Crystal & Space group & Functional & Theoretical electronic band gap [eV] & expt. \\
\hline
triclinic NSOF$_7$ & P1, #1 & HSE & 5.37 & - \\
Al6(C3H8N6)F20·2H2O & P1 & HSE & 5.85 & - \\
tetragonal MgB$_2$Se$_4$ & I-4, #82 & HSE & 3.41 & - \\
simple cubic Bi & Pm-3m, #221 & r2SCAN+rVV10 & 0.00 & Bi (phase not stated): band gap 0.8 eV (monolayer, planar honeycomb bonded to SiC(0001), topologically nontrivial gap) \\
tetragonal CaCeN$_2$ & I4$_1$/amd, #141 & HSE & 2.08 & - \\
YBi7Au4O18 & P1 & DD-r2SCANH with spin-orbit coupling & 2.41 & - \\
tetragonal Tl$_2$Pd$_2$O$_5$ & P4$_2$/mmc, #131 & HSE & 0.00 & - \\
hexagonal W$_7$Se$_6$S$_8$ & P-62c, #190 & TASK & 1.54 & - \\
Sr2MgF6 & P-3m1 & r2SCAN0 & 11.08 & - \\
orthorhombic Ga$_2$O$_3$ & Immm, #71 & r2SCAN+U & 3.16 & Ga2O3 (β, C2/m): band gap 4.6 eV \\
rhombohedral PbZnTe$_2$ & R3m, #160 & HSE & 1.27 & - \\
hexagonal HgTaHS$_2$ & P-6m2, #187 & HSE & 0.56 & - \\
cubic ordered Mg$_{0.25}$Zn$_{0.75}$S & P-43m, #215 & HSE & 3.58 & Mg0.25Zn0.75S (alloy, P63mc): band gap 3.95 eV (film, 300 K, optical transmission) \\
WMoSe4 & P-6m2 & DD-RSH-CAM with spin-orbit coupling & 1.17 & Mo0.5W0.5Se2 (monolayer, P63/mmc): optical gap 1.65 eV (monolayer, 12 K, photoluminescence) \\
Ca2Fe3Sb(PO4)6 & R3 & r2SCAN+U & 2.74 & - \\
tetragonal TlCuS & P4/nmm, #129 & HSE & 0.66 & - \\
tetragonal Cd$_6$InSb$_4$I$_3$ & I-4m2, #119 & r2SCAN+rVV10 & 0.76 & - \\
monoclinic Cs$_4$BiSb$_3$ & P2$_1$, #4 & r²SCAN & 0.75 & - \\
cubic V$_3$PtN & Pm-3m, #221 & r²SCAN & 0.00 & - \\
monoclinic SiO$_2$ & C2/c, #15 & r²SCAN & 6.56 & SiO2 (amorphous, fused silica): band gap 9.0 eV (298 K) \\
orthorhombic K$_3$AgAu$_3$ & Cmcm, #63 & r2SCAN+rVV10 & 0.00 & - \\
orthorhombic MgSnAsP & I2$_1$2$_1$2$_1$, #24 & DD-r2SCANH with spin-orbit coupling & 1.89 & - \\
orthorhombic CsCuGeTe$_3$ & C222$_1$, #20 & r2SCAN+rVV10 & 0.84 & - \\
tetragonal ZnGa$_2$GeP$_4$ & I-4, #82 & DD-r2SCANH with spin-orbit coupling & 1.68 & - \\